Compound & Symmetry & System & Method & Remark & Result & experiment \\
\hline
NiO & R-3m & - & PBE+U & - & elastic modulus C$_{44}$ 103.5 GPa; largest on-site spin moment 1.669 μB; isotropic Poisson ratio (VRH) 0.277; longitudinal sound velocity v$_l$ (polycrystalline) 7.037 km s⁻¹; transverse wave speed c$_T$ in a polycrystalline solid 3.909 km s⁻¹; Debye temperature derived from elastic moduli 612.5 K & ordered moment = 2 μB (rhombohedral, for Ni, neutron diffraction), Poisson's ratio = 0.278 (trigonal, single crystal, 296 K, Hill average from single-crystal constants, ultrasonic pulse), longitudinal speed of sound = 6.58 km/s (trigonal, single crystal, 296 K, Hill average from single-crystal constants, ultrasonic pulse), transverse speed of sound = 3.614 km/s (trigonal, single crystal, 300 K, Hill average from single-crystal constants, ultrasonic pulse), Debye temperature = 579.2 K (trigonal, single crystal, 296 K, from elastic constants, ultrasonic pulse) \\
S8 Sn3 Ti1 & R$\bar{3}$m & biaxially strained by +1.5% in the (0001) plane & SevenNet-l3i5 (machine-learned potential) & - & volume per atom 24 Å3/atom & - \\
In7 Te10 & R32 & biaxially strained by -1.2% in the (11$\bar{2}$0) plane & PET-MAD-S 1.6 (machine-learned potential) & - & volume per atom 37 Å3/atom & unstrained In7 Te10 (R32): volume = 35.52 Å³/atom (diffraction) \\
Sb2O3 & - & sheet & PBEsol & - & enthalpy of formation -1.3 eV/atom & - \\
Pd & - & biaxially strained by -1% in the (001) plane & r2SCAN & - & density of states within about 0.2 eV of the Fermi energy 2.027 states/eV per atom; average v$_F$ 2.945 10⁵ m/s; strain energy 1.290 meV atom⁻¹; ⟨σ$_∥$⟩ (tension positive) -1.345 GPa & - \\
Ag1 Al1 & Pm$\bar{3}$m & - & PET-OMAD-S (machine-learned potential) & - & volume per atom 16 Å3/atom & Ag1 Al1 (R-3m): volume = 17.18 Å³/atom (diffraction) \\
Ca1 Fe4 Ta1 & F$\bar{4}$3m & biaxially strained by +1% in the (001) plane & PBEsol & - & volume per atom 14 Å3/atom & - \\
Co1 Si1 & F$\bar{4}$3m & - & PET-OMat-S (machine-learned potential) & - & energy difference ΔE with respect to the P213 phase 982.9 meV atom⁻¹ & - \\
La1 O4 Ta1 & P2$_1$ & - & HSE06 & - & calculated band gap E$_g$ 4.1 eV & - \\
ordered GaTe$_{0.25}$Se$_{0.75}$ & P3m1 & - & rVV10 & - & polycrystalline shear modulus in the Voigt-Reuss-Hill approximation 15.93 GPa; Young's modulus (Voigt–Reuss–Hill average) 40.49 GPa; elastic modulus C$_{11}$ 76.91 GPa; elastic modulus C$_{12}$ 19.50 GPa; elastic modulus C$_{13}$ 12.71 GPa; elastic modulus C$_{33}$ 38.33 GPa & - \\
Mn1 O6 Ti2 Zr1 & R3 & - & PBEsol & doubtful & enthalpy of formation -2.7 eV/atom & - \\
Dy2 O2 Te1 & I4/mmm & biaxially strained by -0.75% in the (001) plane & PBE & - & total magnetic moment per atom 2.0 μB per atom & - \\
defect chalcopyrite ZnGa$_2$Se$_4$ & I$\bar{4}$ & - & LDA & - & hole conductivity effective mass (directional harmonic mean) 0.250 m0 & - \\
C3 Si2 W1 & P3m1 & - & rev-vdW-DF2 & doubtful: it includes the strain energy of another functional's geometry & enthalpy of formation 0.1 eV/atom & - \\
Mo1 N3 Ti2 & P$\bar{3}$m1 & at a pressure of 3 GPa & PBEsol & - & density of states within about 0.2 eV of the Fermi energy 0.497 states/eV per atom & - \\
F1 K3 Te1 & Pm$\bar{3}$m & biaxially strained by -2.4% in the (001) plane & TASK & - & hole conductivity effective mass (directional harmonic mean) 0.905 m0 & - \\